DFT results

| Crystal | Space group | Case | measured | Theory | Remark | Result |
|---|---|---|---|---|---|---|
| CsTaCl<sub>6</sub> | F-43m | - | - | RS-DDH | - | calculated band gap 6.00 eV |
| PtCuO<sub>2</sub> | R-3m | - | - | DFT-PBEsol | - | volume 10.9 Å³/atom |
| Zr<sub>5</sub>Au<sub>3</sub> | P4/mmm | - | - | DFT-PBEsol | - | lattice constant a 3.279 Å; lattice constant c 15.00 Å; density 10.78 g/cm³; mean distance to the nearest neighbour 2.927 Å |
| Co<sub>2</sub>RhNi<sub>2</sub>Al<sub>5</sub> | Amm2 | -1% isotropic strain within the (010) plane | - | DFT-PBEsol | - | volume 11.7 Å³/atom |
| InN | P4<sub>2</sub>/mnm | - | InN (wurtzite, P63mc): bulk modulus = 140 GPa (X-ray) | DFT-r2SCAN | - | bulk modulus 130 GPa |
| RhPt<sub>5</sub>Cu<sub>4</sub> | P4/mmm | - | - | DFT-HSE06 | - | calculated band gap 0.00 eV |
| LaGa | Pm-3m | - | - | DFT-r2SCAN | - | density 6.453 g/cm³; mean distance to the nearest neighbour 3.267 Å; lattice constant a 3.772 Å; mean distance from the Ga site to its 8 nearest neighbours 3.267 Å |
| CBr3F | Pnma | at 1.5 GPa | - | PET-OMAD-S+D3(BJ) (machine-learned potential) | - | volume 21.8 Å³/atom |
| SrCuMnGe<sub>2</sub> | I-4m2 | - | - | MACE-MPA-0 (machine-learned potential) | - | volume 19.6 Å³/atom |
| TaWIrNi<sub>5</sub> | Amm2 | - | - | PET-OMat-S (machine-learned potential) | - | formation energy -0.27 eV/atom |
| Ag<sub>2</sub>Te | Cmcm | - | Ag2Te (P21/c): volume = 22.58 Å³/atom (295 K, diffraction) | DFT (LDA) | doubtful: it relaxed to a cell whose proportions differ from the given one's by over 8% | volume 23.6 Å³/atom |
| PdSn | Pnma | [010] axis strained uniaxially by +1.6% | unstrained PdSn (Pnma): volume = 18.74 Å³/atom (diffraction) | DFT-r2SCAN | - | volume 19.6 Å³/atom |
| Nb2Fe3Mo | R-3m | - | - | RPA@r2SCAN | - | formation energy -0.02 eV/atom |
| BaAl<sub>2</sub>PbO<sub>6</sub> | R-3 | - | - | B1WC | - | calculated band gap 4.15 eV |
| δ3-MoN | - | at 20 GPa | MoN (hexagonal, ordered, P63mc) at ambient pressure: band gap = 0 eV (a metal, no gap) | DFT-PBEsol | - | calculated band gap 0.00 eV |
| Ba<sub>2</sub>WAlO<sub>6</sub> | Fm-3m | - | - | DFT-r2SCAN | - | density of states within about 0.2 eV of the Fermi level 0.507 states/eV per atom; shear modulus (Hill average) 100.1 GPa; Young's modulus (Hill average) 254.0 GPa; elastic constant C11 279.4 GPa; elastic constant C12 135.0 GPa; elastic constant C44 124.6 GPa |